Computed values

Task: estimate the r²SCAN0 result for defect chalcopyrite CdIn2Te4.
Answer: volume per atom 35.9 Å^3/atom
In experiments on it, the volume is 34.10 Å³/atom (diffraction).

Task: estimate the AM05 result for wolframite-type MgWO4 [P2/c].
Answer: cell length a 4.707 Å, unit-cell parameter b 5.700 Å, c lattice constant 4.929 Å and β 90.64 deg
When MgWO4 (P2/c) is measured, a = 4.689, b = 5.675, c = 4.928 Å (wolframite, powder x-ray diffraction, on the paper's own axes).

Task: estimate the optB88-vdW result for ZrB12 [Fm-3m].
Answer: bulk modulus K 231 GPa
Experimentally, it has a bulk modulus of 234 GPa (from elastic constants measured at low temperature).

Task: estimate the r²SCAN result for L21 Rh2MnSn.
Answer: atomization energy per atom 4.92 eV atom⁻¹

Task: estimate the AM05 result for chromite (FeCr2O4).
Answer: bulk modulus K 190 GPa
Experiment gives FeCr2O4 (Fd-3m) a bulk modulus of 203.3 GPa (chromite, spinel, single crystal, 298 K, adiabatic).

Q: What does r²SCAN0 give for stibnite-type Bi2S3 (remark: the highest polar mode's)?
A: The frequency of the q = 0 transverse optical mode is 325 cm^-1.

Task: estimate the r²SCAN+D4 result for tetragonal GeO2.
Answer: cell length a 4.398 Å and c lattice constant 2.867 Å
In experiments on GeO2 (P42/mnm), a = 4.397, c = 2.862 Å (rutile type).

Q: What does r²SCAN+rVV10 give for Ge1 Mn1 O3 [Pbca]?
A: The longitudinal sound speed cl is 5.90 km/s, the shear wave velocity is 3.04 km/s and the Debye temperature θD is 441 K.
Measurements on it find a Debye temperature of 230 K (orthopyroxene (enstatite type), calorimetric, from heat capacity between 15.6 and 29 K). Measurements on Ge1 Mn1 O3 (ilmenite structure, R-3) find a longitudinal speed of sound of 6.96 km/s (polycrystal) and a transverse speed of sound of 3.61 km/s (polycrystal).